HSE06 hybrid DFT predicts that SnSb2O6 in C2/c, No. 15 has a calculated minimum direct band gap of 0.604 eV and a directionally averaged hole effective mass (harmonic mean) of 1.156 m_e. r2SCAN meta-GGA gives Mg2Cd2Zn2Se3S3 in P1, No. 1 a one-third of the trace of the high-frequency dielectric tensor of 5.187 and a polarization-averaged long-wavelength refractive index of 2.277. r2SCAN meta-GGA gives Sc3ZnO in P63/m (remark: doubtful) a bulk resistivity at room temperature of 174.3 μΩ-cm. r2SCAN meta-GGA gives Al5P4Sb in R3m, No. 160 (remark: without LO-TO splitting) a maximum zone-center phonon frequency (no LO-TO splitting) of 468 1/cm. r2SCAN meta-GGA gives Y2SSe2 in Immm, No. 71 a shear sound speed (polycrystalline) of 2.522 km s⁻¹ and an elastic Debye temperature θ_D of 275.3 K. GGA-PBEsol gives Hf2RuCu in Fm-3m, No. 225 (uniaxially strained by +1.6% along [110], zero transverse strain) a calculated E_g of 0.00 eV. GGA-PBEsol predicts that Ba2Cd3AgGe4 in C222 has a lowest zone-center optical phonon frequency (negative if imaginary) of 36.64 1/cm. PET-OMAD-S (machine-learned potential) predicts that infinite-layer SrCuO2 in P4/mmm (+1.6% biaxial strain in the (001) plane) has a lowest zone-center optical phonon frequency (negative if imaginary) of 141.4 1/cm. GGA-PBEsol predicts that CdCN2 in R-3m (-0.75% uniaxial strain along [1-100]) (remark: without LO-TO splitting) has a maximum zone-center phonon frequency (no LO-TO splitting) of 2044 1/cm. r2SCAN meta-GGA gives DyZr2N3 in P-3m1, No. 164 a calculated E_g of 0.00 eV. r2SCAN meta-GGA predicts that argentic oxide (AgO) in P42/mmc, No. 131 has a cell volume per atom of 14.5 Å³/atom. When AgO (C2/c) is measured, the volume is 13.33 Å³/atom (diffraction). BEEF-vdW gives SrAu3 in R-3m (on the lattice of SrZn3) a D(E) averaged from about 0.2 eV below to about 0.2 eV above E_F of 0.225 states/eV per atom and a mean carrier speed at the Fermi energy of 8.063 10⁵ m/s. HSE06 hybrid DFT gives MnFe2Co3 in P4/mmm (+2.4% biaxial strain in the (110) plane, other dimensions held) a net magnetization of 2.42 μB per atom. PBE0 gives MgY2SiO6 in R-3, No. 148 a Voigt–Reuss–Hill shear modulus of 80.40 GPa, a VRH Young's modulus of 209.5 GPa, a c11 of 330.2 GPa, a c12 of 128.6 GPa, a c13 of 80.99 GPa and a c33 of 355.6 GPa. HSE06 hybrid DFT gives Sr2IrPtC2 in Pmmm, No. 47 a D(E) averaged from about 0.4 eV below to about 0.4 eV above E_F of 0.292 states/eV per atom. r2SCAN meta-GGA gives Ta2W3CN4 in P3m1, No. 156 a cell volume per atom of 10.5 Å³/atom. r2SCAN meta-GGA predicts that SrCaMo2O8 in I-4 has a directionally averaged hole effective mass (harmonic mean) of 2.340 m_e, a Voigt–Reuss–Hill shear modulus of 37.80 GPa, a VRH Young's modulus of 97.72 GPa, a highest Γ-point phonon frequency of the simulation cell of 896.9 1/cm, a mixing energy relative to CaMoO4 and SrMoO4 in the I41/a structure of 7.853 meV atom⁻¹ and an isotropic Poisson ratio (VRH) of 0.293. HSE06 hybrid DFT predicts that BaPd2Ga in R-3m, No. 166 has a cell volume per atom of 23.8 Å³/atom. SCAN gives V2InN in R-3m, No. 166 (remark: doubtful: it includes the strain energy of another functional's geometry) an enthalpy of formation of -0.68 eV atom⁻¹. optB88-vdW gives L21 MnRh2Al a net magnetization of 1.02 μB per atom. GGA-PBEsol gives RbAgZnS2 in C2/c, No. 15 (remark: without LO-TO splitting) a maximum zone-center phonon frequency (no LO-TO splitting) of 335 1/cm. optB88-vdW predicts that LaNi2P2 in I4/mmm (at 2.5 GPa) has a cell volume per atom of 15.6 Å³/atom. In the lab, LaNi2P2 (I4/mmm) at ambient pressure shows a volume of 15.47 Å³/atom (diffraction). PET-OMAD-S (machine-learned potential) gives In4Ga3P7 in R3m, No. 160 a c44 of 29.76 GPa, an isotropic Poisson ratio (VRH) of 0.287, an empirically predicted hardness H_V of 5.206 GPa, a v_L (polycrystal) of 5.039 km s⁻¹, a shear sound speed (polycrystalline) of 2.756 km s⁻¹ and an elastic Debye temperature θ_D of 321.1 K. PBEsol+SOC predicts that rock-salt GeS in Fm-3m has an enthalpy of formation of -0.29 eV atom⁻¹. As measured, GeS (Pnma) has a formation enthalpy of -69 kJ/mol, or -0.358 eV/atom (298 K). TM predicts that Rb2AcYTe3S in Pm, No. 6 has a directionally averaged hole effective mass (harmonic mean) of 0.465 m_e and a mixing energy relative to Rb2AcYTe4 and Rb2AcYS4 in the P2/m structure of 38.92 meV atom⁻¹. SCAN+rVV10 predicts that ZrTaSi2Te2 in Imma, No. 74 has an enthalpy of formation of -0.59 eV atom⁻¹. HSE12s predicts that Si4GeC3 in P-43m, No. 215 has a cell volume per atom of 12.5 Å³/atom. vdW-DF-cx gives In7Pb2 in P-31m, No. 162 (remark: doubtful) a D(E) averaged from about 0.2 eV below to about 0.2 eV above E_F of 0.462 states/eV per atom. optB88-vdW gives ScNbSe4 in C2/m (remark: doubtful: it includes the strain energy of another functional's geometry) an enthalpy of formation of -0.96 eV atom⁻¹. r2SCAN meta-GGA predicts that CoNiAgIr in Pmm2 (-0.5% uniaxial strain along [010]) has a cell volume per atom of 13.7 Å³/atom. DFT-LDA predicts that KNaZn2P2 in P4mm, No. 99 has a calculated minimum direct band gap of 0.622 eV. HSE06 hybrid DFT gives LaNi2Si2 in I4/mmm a cell volume per atom of 16.2 Å³/atom.